First-principles data

Formula	Space group	Case	Method	Result	experiment
C20H12N4NiS8	P-1	at 3 GPa	rVV10	average volume per atom 10.9 Å3/atom	C20H12N4NiS8 (P-1) at ambient pressure: volume 13.13 Å³/atom (293 K, diffraction)
Mg3Sc4Al	P4/mmm	-	HSE	wavenumber of the lowest-lying optical phonon at the Brillouin zone centre (negative if imaginary) 103.2 cm^-1	-
TiSi2O6	C2	+1.2% uniaxial strain along [010]	rigid-ion Morse (force field)	average volume per atom 14.5 Å3/atom	-
C4H8N2O3	P21	at 2 GPa	SCAN	orientationally averaged effective hole mass (harmonic average) 2.186 m_e	-